Computed values

rock-salt ZrN [Fm-3m] by r2SCAN+rVV10 → near-Fermi-level density of states (DOS, window half-width ≈ 0.2 eV) 0.325 states/eV per atom, ⟨v$_F$⟩ 10.42 10⁵ m/s
AuSn$_2$ [Fm-3m], on the lattice of AuAl2 by DFT-PBEsol → near-Fermi-level density of states (DOS, window half-width ≈ 0.2 eV) 0.479 states/eV per atom, ⟨v$_F$⟩ 9.215 10⁵ m/s
Mg3B5C [Amm2] by AM05 → near-Fermi-level density of states (DOS, window half-width ≈ 0.2 eV) 0.156 states/eV per atom
full-Heusler MnRu$_2$Si, +3% biaxial strain in the (001) plane by DFT-r2SCAN → near-Fermi-level density of states (DOS, window half-width ≈ 0.2 eV) 0.548 states/eV per atom, ⟨v$_F$⟩ 3.771 10⁵ m/s, spin polarization near the Fermi level 86.21 %, maximum site-projected spin moment 3.452 μB
W$_3$ZrSi$_5$ [Cm] by r2SCAN+rVV10 → near-Fermi-level density of states (DOS, window half-width ≈ 0.2 eV) 0.346 states/eV per atom
NbO$_2$ [I4$_1$/amd], -1.5% uniaxial strain along [001] by DFT-PBEsol → near-Fermi-level density of states (DOS, window half-width ≈ 0.2 eV) 0.243 states/eV per atom, strain energy E$_s$ 2.619 meV/atom, σ$_{uniaxial}$ (tensile > 0) -4.381 GPa
In2O [Pn-3m] by DFT (LDA) → near-Fermi-level density of states (DOS, window half-width ≈ 0.2 eV) 0.517 states/eV per atom
Pd3In2 [R-3m], on the lattice of Li3In2 by DFT-PBEsol → near-Fermi-level density of states (DOS, window half-width ≈ 0.2 eV) 0.442 states/eV per atom
Ni$_3$Cu$_3$Sn$_2$ [R3m], at 6 GPa by LDA (VWN) → near-Fermi-level density of states (DOS, window half-width ≈ 0.2 eV) 0.435 states/eV per atom
rock-salt InTe, at 3 GPa by PBE+D3 → near-Fermi-level density of states (DOS, window half-width ≈ 0.2 eV) 0.445 states/eV per atom
α-Sn [Fd-3m] by DFT-PBE → near-Fermi-level density of states (DOS, window half-width ≈ 0.2 eV) 0.077 states/eV per atom, Hill shear modulus 20.54 GPa, Hill-averaged Young's modulus 51.29 GPa, elastic tensor component C$_{11}$ 53.52 GPa, elastic tensor component C$_{12}$ 24.23 GPa, elastic tensor component C$_{44}$ 25.77 GPa [expt.: C11 = 69 GPa (inelastic neutron scattering), C12 = 29 GPa (diamond), C44 = 36.2 GPa (gray tin, 300 K); Sn (I41/amd): shear modulus = 18.4 GPa (cast); Sn (β, I41/amd): Young's modulus = 49.9 GPa (293 K)]
Li2TaNbSe6 [R-3] by DFT-PBEsol (remark: doubtful) → near-Fermi-level density of states (DOS, window half-width ≈ 0.2 eV) 0.136 states/eV per atom